alpha-quartz GeO2: calculated and measured properties

Volume
- lab: 13.53 Å³/atom (diffraction)
- lab: 13.54 Å³/atom (298 K, diffraction)
- calculated, WC: 13.32 Å³/atom
- calculated, SCAN: 13.46 Å³/atom
- calculated, GGA-PBEsol: 13.62 Å³/atom
- calculated, HSE: 14.07 Å³/atom
- calculated, PBE0: 14.06 Å³/atom
- calculated, PW91: 14.01 Å³/atom
- calculated, LDA: 12.92 Å³/atom
- calculated, r2SCAN+rVV10: 13.18 Å³/atom
- calculated, HSEsol: 13.55 Å³/atom
- calculated, GGA-PBE: 14.37 Å³/atom
- calculated, vdW-DF-cx: 13.43 Å³/atom
- calculated, r²SCAN: 13.59 Å³/atom
- calculated, r2SCAN+U: 13.59 Å³/atom
- calculated, PET-OMATPES (a learned potential that was trained on r2SCAN), at its own relaxed structure and not DFT's: 13.54 Å³/atom

C44
- lab: 37 GPa (single crystal, Brillouin scattering)
- lab: 38.6 GPa (single crystal, Brillouin scattering)
- calculated, rigid-ion Morse (force field): 19.76 GPa
- calculated, r²SCAN: 34.6 GPa
- calculated, PBE+D3(BJ): 33.7 GPa
- calculated, MACE-MPA-0 (machine-learned potential): 32 GPa
- calculated, WC: 23.75 GPa
- calculated, GGA-PBE: 33.23 GPa
- calculated, PET-OMat-S (machine-learned potential): 34.41 GPa
- calculated, GGA-PBEsol: 31 GPa
- calculated, PET-MAD-S 1.6 (machine-learned potential): 34.81 GPa

Formation energy
- lab: -550 kJ/mol, or -1.9 eV/atom (formation enthalpy, 298 K, thermochemical tables)
- lab: -132.6 kcal/mol, or -1.917 eV/atom (formation enthalpy, hexagonal)
- lab: -131.7 kcal/mol, or -1.904 eV/atom (formation enthalpy, quartz type)
- calculated, r²SCAN: -1.76 eV/atom
- calculated, r2SCAN+U: -1.859 eV/atom
- calculated, PBE0: -1.687 eV/atom
- calculated, RPBE: -1.467 eV/atom
- calculated, PET-MAD (a learned potential that was trained on r2SCAN), at its own relaxed structure and not DFT's: -1.758 eV/atom
- calculated, vdW-DF3-opt2: -1.715 eV/atom
- calculated, vdW-DF2: -1.63 eV/atom
- calculated, GGA-PBEsol: -1.661 eV/atom
- calculated, r2SCANh: -1.776 eV/atom
- calculated, r2SCAN+D4: -1.797 eV/atom
- calculated, GGA-PBE: -1.567 eV/atom
- calculated, LDA: -1.88 eV/atom
- calculated, PW91: -1.453 eV/atom
- calculated, HSE: -1.684 eV/atom

Lattice constant c
- lab: 5.684 Å (trigonal, C8 type)
- lab: 5.652 Å (alpha-quartz type, 300 K, diffraction)
- calculated, PBE0: 5.698 Å
- calculated, optB86b-vdW: 5.704 Å
- calculated, revTPSS: 5.758 Å
- calculated, revPBE+D3: 5.727 Å
- calculated, vdW-DF3-opt2: 5.701 Å
- calculated, HSEsol: 5.641 Å
- calculated, r2SCANh: 5.66 Å
- calculated, GGA-PBEsol: 5.691 Å
- calculated, GGA-PBE: 5.768 Å
- calculated, MS2: 5.683 Å
- calculated, LDA: 5.626 Å
- calculated, HSE: 5.699 Å
- calculated, r²SCAN: 5.676 Å
- calculated, SCAN: 5.668 Å